Simulation summary

Task: estimate the DFT (r2SCAN) result for Cu2C3S3 (space group P-1) (at 12 GPa).
Answer: average volume per atom 12.0 Å^3/atom

Task: estimate the LDA+U result for U3O8 (space group P-62m).
Answer: average volume per atom 14.8 Å^3/atom
When U3O8 (C222) is measured, the volume is 15.08 Å³/atom (diffraction).

Task: estimate the PET-OMat-S (machine-learned potential) result for Ni₆Cu₅Al (space group #71) (under uniaxial strain of +2% in the [010] direction).
Answer: average volume per atom 11.3 Å^3/atom

Q: What does DFT (r2SCAN) give for Nb₂IrGa₃ (space group #166)?
A: The average volume per atom is 15.4 Å^3/atom.

Task: estimate the MACE-MPA-0 (machine-learned potential) result for In₂Ga₂BAs₅ (space group #160) (-3% biaxial strain parallel to (0001)).
Answer: average volume per atom 23.2 Å^3/atom

Task: estimate the DFT (r2SCAN) result for Mg2ScWO6 (space group R3) (R3 order with 75% unlike pairs).
Answer: average volume per atom 10.9 Å^3/atom

Q: What does MACE-MPA-0 (machine-learned potential) give for VAu₂ (space group #63) (remark: doubtful)?
A: The average volume per atom is 16.7 Å^3/atom.
Experimentally, it has a volume of 15.93 Å³/atom (diffraction).

Q: What does PET-OMat-S (machine-learned potential) give for MnIr₈ (space group #139)?
A: The average volume per atom is 14.2 Å^3/atom.

Q: What does DFT (r2SCAN) give for Ti₄ZnRh (space group #129)?
A: The average volume per atom is 15.7 Å^3/atom.

Q: What does DFT (PBEsol) give for TiNb9 (space group P4/mmm)?
A: The average volume per atom is 17.4 Å^3/atom.

Q: What does DFT (r2SCAN) give for Mg₃Nb₂Se₈ (space group #12)?
A: The average volume per atom is 25.6 Å^3/atom.

Task: estimate the MACE-MPA-0 (machine-learned potential) result for TiNi₅Cu₂ (space group #139) (-0.8% biaxial strain parallel to (001)).
Answer: average volume per atom 11.6 Å^3/atom

Q: What does r²SCAN+SOC give for C54 TiGe₂ (space group #70) (+0.5% biaxial strain parallel to (010))?
A: The average volume per atom is 16.0 Å^3/atom.
Experiment gives unstrained TiGe2 (Fddd) a volume of 15.97 Å³/atom (diffraction).

Task: estimate the SevenNet-0 (machine-learned potential) result for NdRh₆Ge₄ (space group #187) (at a pressure of 4 GPa).
Answer: average volume per atom 15.7 Å^3/atom

Task: estimate the HSE06+D3 result for C₆H₄F₈N₂O₆ (space group #2) (under uniaxial strain of -1% in the [100] direction).
Answer: average volume per atom 10.7 Å^3/atom
In the lab, unstrained C6H4F8N2O6 (P-1) shows a volume of 11.69 Å³/atom (293 K, diffraction).

Task: estimate the SevenNet-0 (machine-learned potential) result for Au₂In₃Bi₂ (space group #42) (remark: doubtful: it relaxed to a cell whose proportions differ from the given one's by over 8%).
Answer: average volume per atom 25.9 Å^3/atom

Task: estimate the BEEF-vdW result for Cs₅KSb₂ (space group #187).
Answer: average volume per atom 57.8 Å^3/atom

Q: What does rev-vdW-DF2 give for SiSSe (space group #25) (remark: doubtful: it relaxed to a cell whose proportions differ from the given one's by over 8%)?
A: The average volume per atom is 22.9 Å^3/atom.

Q: What does DFT (r2SCAN) give for Cd₄HgS₄Te (space group #8)?
A: The average volume per atom is 27.3 Å^3/atom.

Q: What does hybrid DFT (HSE06) give for La₈Pt₂Se₂TeS₃ (space group #12) (-2.25% biaxial strain parallel to (100))?
A: The average volume per atom is 26.9 Å^3/atom.

Q: What does r²SCAN+D3(BJ) give for 1T-SiTe₂ (under uniaxial strain of -1.5% in the [112̄0] direction)?
A: The average volume per atom is 27.6 Å^3/atom.

Q: What does rSCAN give for Sn₃S₂Te (space group #164)?
A: The average volume per atom is 26.8 Å^3/atom.

Task: estimate the DFT (PBEsol) result for HfTiCu (space group P4/nmm) (+0.75% biaxial strain in the (110) plane).
Answer: average volume per atom 16.5 Å^3/atom

Q: What does DFT (r2SCAN) give for TaCo₄Ge₆ (space group #121)?
A: The average volume per atom is 14.4 Å^3/atom.

Q: What does DFT (LDA) give for SnMg₂F₆ (space group #189) (under uniaxial strain of -0.5% in the [0001] direction)?
A: The average volume per atom is 12.9 Å^3/atom.

Task: estimate the DFT (r2SCAN) result for huntite-type YAl₃B₄O₁₂ (at a pressure of 12 GPa).
Answer: average volume per atom 8.5 Å^3/atom
When YAl3B4O12 (R32) at ambient pressure is measured, the volume is 9.03 Å³/atom (diffraction).

Task: estimate the DFT (r2SCAN) result for IrAsTe (space group #29) (under uniaxial strain of -2.25% in the [010] direction).
Answer: average volume per atom 19.7 Å^3/atom

Q: What does DFT (PBEsol) give for Ti2WP2 (space group P4/mbm)?
A: The average volume per atom is 13.8 Å^3/atom.

Q: What does DFT (PBEsol) give for TaNbO₅ (space group #129)?
A: The average volume per atom is 14.1 Å^3/atom.

Task: estimate the DFT (PBEsol) result for BaGe5 (space group P6/mmm).
Answer: average volume per atom 22.0 Å^3/atom
Experiment gives BaGe5 (Imma) a volume of 23.24 Å³/atom (293 K, diffraction).

Task: estimate the DFT (r2SCAN) result for CaPd₅AlGa (space group #42).
Answer: average volume per atom 15.8 Å^3/atom

Task: estimate the DFT (r2SCAN) result for MgGa₂O₄ (space group #160).
Answer: average volume per atom 10.3 Å^3/atom